DFT results

We ran PET-OMat-S (machine-learned potential) on monoclinic C₂CrMoS₂ (P2/m) and found that its volume is 13 Å³ per atom. We ran DFT (PBEsol) on monoclinic BiGe₂Sb₃Te₈ (Cm) (-1.6% uniaxial deformation along [100]) and found that its lattice constant a is 13.17 Å, its lattice constant b is 6.020 Å, its lattice constant c is 12.24 Å, its density is 6.522 g/cm³, its mean distance to the nearest neighbour is 2.822 Å and its shortest distance from Ge to its first shell of neighbours is 2.721 Å. When wurtzite CSi ([0001] axis strained by -1.5%, remaining dimensions unchanged) is calculated with PET-OMAD-S (machine-learned potential), the energy relative to the unstrained cell is 4.139 meV/atom and the uniaxial stress, positive in tension is -8.663 GPa. When gamma-Co₂O₄Si (biaxially strained by -0.5% in the (001) plane) is calculated with DFT (PBE), the density of states within about 0.4 eV of the Fermi level is 0.593 states/eV per atom, the spin polarisation near the Fermi level is -97.78 %, the largest spin moment on one atom is 2.592 μB, the energy relative to the unstrained cell is 0.557 meV/atom and the mean in-plane stress, positive in tension is -1.622 GPa. In experiments on unstrained Co2O4Si (Pnma), the ordered moment is 3.9 μB (for Co, 4.2 K, Co1 (4a) site, neutron diffraction). When monoclinic BaO₆Sn₃Sr₂ (C2) is calculated with r2SCAN meta-GGA, the shortest distance from O to its first shell of neighbours is 2.043 Å and the longest distance from O to its first shell of neighbours is 2.531 Å. When tetragonal Al₈Mn₄Zr (I4/mmm) is calculated with MACE-MPA-0 (machine-learned potential) (remark: without LO-TO splitting), the highest zone-center phonon is 337 cm⁻¹. We ran r2SCAN meta-GGA on Ni (Fm-3m) (-0.75% uniaxial strain along [110]) and found that its density of states within about 0.2 eV of the Fermi level is 1.273 states/eV per atom, its mean Fermi velocity is 3.457 10⁵ m/s, its spin polarisation near the Fermi level is -77.41 % and its largest spin moment on one atom is 0.715 μB. Experiment gives unstrained Ni (fcc, Fm-3m) an ordered moment of 0.6 μB (for Ni, 0 K, neutron diffraction). We ran DFT (PBEsol) on cubic BaO₃Zr (Pm3̄m) (initialized in Pm-3m symmetry) (remark: without LO-TO splitting) and found that its highest zone-center phonon is 502 cm⁻¹. In the lab, BaO3Zr (Pm-3m) shows a highest zone-centre phonon of 516 cm⁻¹ (cubic perovskite, single crystal, infrared reflectivity with Kramers-Kronig analysis). When trigonal As₂O₆Sr (P3̄1m) is calculated with PET-MAD-S 1.6 (machine-learned potential), the volume is 12 Å³ per atom. When monoclinic MoS₃SeW (Cm) (+1.5% biaxial strain in (100), no Poisson relaxation) is calculated with r2SCAN+D3(BJ), the mean distance to the nearest neighbour is 2.433 Å, the shortest distance from W to its first shell of neighbours is 2.408 Å and the longest distance from W to its first shell of neighbours is 2.534 Å. When monoclinic NbO₈TaY₂ (C2) is calculated with B3LYP, the computed smallest direct gap is 5.800 eV. When hcp In (P6₃/mmc) is calculated with optB88-vdW (remark: doubtful: the k-mesh, or the interpolation on it, may be too coarse), the density of states within about 0.2 eV of the Fermi level is 0.470 states/eV per atom and the mean Fermi velocity is 12.55 10⁵ m/s. We ran HSE06@PBE on trigonal AlGaN₂ (P3m1) (-1.5% uniaxial deformation along [0001]) and found that its computed band gap is 4.0 eV. When hexagonal CMoSTi (P6̄m2) is calculated with PW91 (remark: doubtful: it includes the strain energy of another functional's geometry), the formation energy is -0.8 eV per atom. When GaAlAs2 (P3m1) is calculated with AM05 (remark: without LO-TO splitting), the highest zone-center phonon is 353 cm⁻¹. When orthorhombic CuK₂Sb (Cmcm) (biaxially strained by +1% in the (001) plane) is calculated with DFT (PBE), the hole mass (harmonic mean over directions) is 1.318 m_e, the energy relative to the unstrained cell is 0.591 meV/atom and the mean in-plane stress, positive in tension is 0.305 GPa. We ran rev-vdW-DF2 on monoclinic Mo₂STe₇W₂ (Pm) (+2% uniaxial deformation along [100]) and found that its lattice constant a is 6.156 Å, its lattice constant b is 3.477 Å, its lattice constant c is 13.94 Å, its density is 8.262 g/cm³, its mean distance to the nearest neighbour is 2.656 Å and its shortest distance from S to its first shell of neighbours is 2.419 Å. We ran PET-MAD-S 1.6 (machine-learned potential) on Cu2O (Pn-3m) (+2.4% biaxial strain in the (110) plane) and found that its energy relative to the unstrained cell is 2.231 meV/atom and its mean in-plane stress, positive in tension is 1.241 GPa. When SnGe3Te4 (Cmmm) is calculated with DFT (PBE), the volume is 29 Å³ per atom. When monoclinic K₃Nb₂O₉Ta (Cm) (biaxially strained by +1% in the (100) plane) is calculated with DFT (PBEsol) (remark: doubtful), the hole mass (harmonic mean over directions) is 1.797 m_e. When rhombohedral Ge₅Si₉ (R3m) (+1.5% uniaxial deformation along [0001]) is calculated with GFN1-xTB (tight binding), the volume is 23 Å³ per atom. When Ge4SnSiN8 (R3m) is calculated with revPBE, the hole mass (harmonic mean over directions) is 0.739 m_e. When orthorhombic Ge₂TiZr (Amm2) (cell parameters taken from TiTaGe₂) is calculated with r2SCAN+rVV10, the density of states at the Fermi level is 0.719 states/eV per atom and the mean Fermi velocity is 4.111 10⁵ m/s. When orthorhombic GeSi₃Ta₂Ti₂ (Pmm2) (+3.6% biaxial strain in (001), no Poisson relaxation) is calculated with DFT (PBEsol), the density of states within about 0.2 eV of the Fermi level is 0.576 states/eV per atom, the energy relative to the unstrained cell is 47.95 meV/atom and the mean in-plane stress, positive in tension is 12.72 GPa. We ran DFT-LDA on orthorhombic GeSi₂Sn₂ (Imm2) (-1.2% uniaxial deformation along [100]) and found that its volume is 25 Å³ per atom. We ran HSE06@PBE on monoclinic Ge₂HfO₈Zr (P2) and found that its computed band gap is 5.5 eV. We ran PET-OMAD-S (machine-learned potential) on TiMoN2 (P63/mmc) and found that its bulk modulus is 305 GPa. When rhombohedral GeSn (R3̄m) is calculated with r2SCAN+rVV10 (remark: doubtful: it includes the strain energy of another functional's geometry), the formation energy is 0.1 eV per atom. We ran PBEsol+D3(BJ) on rhombohedral AgCuPdSn (R3m) and found that its density of states within about 0.2 eV of the Fermi level is 0.340 states/eV per atom. When a free-standing 2D crystal of S₈SnZr₃ is calculated with GFN1-xTB (tight binding), the hole mass (harmonic mean over directions) is 0.526 m_e. When orthorhombic Ge₆NbTa₂ (C222) (biaxially strained by +2% in the (010) plane) is calculated with DFT (PBEsol), the volume is 16 Å³ per atom. When In3AsSb2 (Imm2) (+2.25% biaxial strain in the (001) plane, other dimensions held) is calculated with DFT (PBEsol), the lowest optical phonon at the zone centre (negative if imaginary) is 42.64 cm⁻¹.